DFT results

In the lab, NaInO2 (rhombohedral delafossite, R-3m) at ambient pressure shows a band gap of 3.9 eV (powder, diffuse reflectance spectroscopy). DFT (PBEsol) gives sodium indate (R3̄m) (under 20 GPa pressure) a calculated lowest direct band-gap energy E_dir of 2.631 eV.
DFT (PBE) gives K₂AgBi (Cmcm) (ε = +1.5% along [100], all other strain components zero) a calculated lowest direct band-gap energy E_dir of 0.886 eV.